Within SOGGA11-X, GaAl2P3 in I-4m2 (+2.4% uniaxial strain along [001], other dimensions held) (remark: doubtful: the pseudopotential, basis or grid may have caused an error) is found to have a computed E_gap of 4.08 eV. SrH4O2BrCl in Cm was studied in HSE (remark: doubtful: it relaxed to a cell whose proportions differ from the given one's by over 8%), where its computed E_gap equals 6.14 eV. Within evGW0@r²SCAN, CsIF6 in R-3 (+1% biaxial strain in the (10-10) plane) is found to have a computed E_gap of 7.42 eV. MgSc2Co2 in Immm (at 1.5 GPa) was studied in PBEsol+DMFT, where its computed E_gap equals 0.00 eV. SiSn in P3m1 (+2.4% biaxial strain in the (10-10) plane) was studied in r²SCAN, where its computed E_gap equals 0.00 eV. ZrMoNiSi3 in Amm2 was studied in r²SCAN, where its computed E_gap equals 0.00 eV. WTiSiGe3 in Amm2 was studied in HSE12+SOC, where its computed E_gap equals 0.00 eV. Within WC, LiPdP in F-43m (on the lattice of CuPdP) is found to have a computed E_gap of 0.00 eV. Within OFR2, Ti in Fddd is found to have a computed E_gap of 0.00 eV. As measured, Ti (P63/mmc) has a band gap of 0 eV (a metal, no gap). Within GGA-PBEsol, SrYLiSe3 in Cmcm is found to have a computed E_gap of 1.39 eV. Within HSE, VWCN in Amm2 (on the lattice of NbWCN) is found to have a computed E_gap of 0.00 eV. Within HSE, Sr2OsGa in R3m is found to have a computed E_gap of 0.00 eV. wurtzite InP in P63mc (+4.5% shear strain between [11-20] and [0001]) was studied in HSE, where its computed E_gap equals 1.34 eV. In experiments on InP (P63mc), the band gap is 1.42 eV (nanostructure, 300 K, photoluminescence). Zr2N2Te in P63/mmc (+1% biaxial strain in the (0001) plane) was studied in HSE, where its computed E_gap equals 0.00 eV. Y5InN6 in P2/m was studied in evGW0@r²SCAN, where its computed E_gap equals 1.23 eV. Within GGA-PBEsol, CsGdS2 in P63/mmc is found to have a computed E_gap of 1.81 eV.